Computed values

SrCaWO5 (P1) by DFT (PBEsol) => volume 15.9 Å3/atom
Al2Ga3N2SbP2 (Cm) by DFT (r2SCAN) => volume 17.2 Å3/atom
Zn3Be2SSe4 (I-4m2) by SevenNet-l3i5 (machine-learned potential) => volume 20.4 Å3/atom
TiInAl2N4 (Pm) by DFT (PBEsol) => volume 12.1 Å3/atom
Cu4SnPb7 (P-43m) by DFT (r2SCAN) => volume 24.8 Å3/atom
CaPd2InGa (P4/nmm) by PET-OMat-S (machine-learned potential) => volume 21.0 Å3/atom
BiYSe (P4/nmm) by MACE-MPA-0 (machine-learned potential) => volume 27.5 Å3/atom
ordered AlAs0.25P0.75 (Pm-3m) by DFT (LDA) => volume 16.2 Å3/atom
AuRuIr2Ca2 (C2/m) by DFT (PBEsol) => volume 18.0 Å3/atom
Al3Cu4W (P4/mmm) by PET-OMat-S (machine-learned potential) (remark: doubtful: it relaxed to a cell whose proportions differ from the given one's by over 8%) => volume 13.3 Å3/atom
MgZnCdSe2Te (Cmc21) by DFT (LDA) => volume 26.5 Å3/atom
Ta3Mo (P21/m) by DFT (PBEsol) => volume 17.0 Å3/atom
In4Au6PdCu5 (Fmmm) by DFT (PBEsol) => volume 16.0 Å3/atom
ordered Cd0.6Zn0.4Se0.2Te0.8 (R3m) by DFT (r2SCAN) => volume 31.2 Å3/atom
LuWO4 (P2/c) by DFT (r2SCAN) => volume 11.8 Å3/atom
CsK3Ac4Cl16 (R-3m) by DFT (r2SCAN) => volume 32.2 Å3/atom
PdHfSi (P-62m) by DFT (PBEsol) => volume 15.8 Å3/atom [measured: PdHfSi (Pnma): volume 16.05 Å³/atom (diffraction)]
Rh2FeHf3 (P4/mmm) by DFT (PBEsol) => volume 16.3 Å3/atom
In4AgCuAs2Te4 (C222) by DFT (PBEsol) (remark: doubtful: it relaxed to a cell whose proportions differ from the given one's by over 8%) => volume 30.2 Å3/atom
SnMn (P6/mmm) by DFT (r2SCAN) => volume 19.0 Å3/atom
Ni4RhTa (F-43m) by r²SCAN+rVV10 => volume 11.8 Å3/atom
RbCl2F (Cm) by hybrid DFT (HSE06) => volume 32.9 Å3/atom
Sc2YGa2InN6 (Amm2) by DFT (PBEsol) => volume 13.4 Å3/atom
Mg2Ir2Li3Zn (C222) by TM => volume 13.9 Å3/atom
Mo4Sc3 (I4/mmm) by MACE-MPA-0 (machine-learned potential) => volume 18.5 Å3/atom
USOCl2 (R3m) by rVV10 => volume 24.0 Å3/atom
CdAg2GeSe2Te2 (P1) by PET-MAD-S 1.6+D3(BJ) (machine-learned potential) => volume 28.6 Å3/atom
Y5Ir2O12 (C2/m) by hybrid DFT (HSE06) (remark: doubtful: the cell isn't fully relaxed) => volume 13.2 Å3/atom
Zr8ZnCd3O2 (P1) by hybrid DFT (HSE06) => volume 19.0 Å3/atom
DyAu2Al2 (P4/nmm) by DFT (r2SCAN) => volume 19.7 Å3/atom
ordered KHgAs0.5Sb0.5 (P3m1) by DFT (r2SCAN) => volume 32.3 Å3/atom
Ir4Rh (I4/m) by PET-OMAD-S (machine-learned potential) => volume 13.9 Å3/atom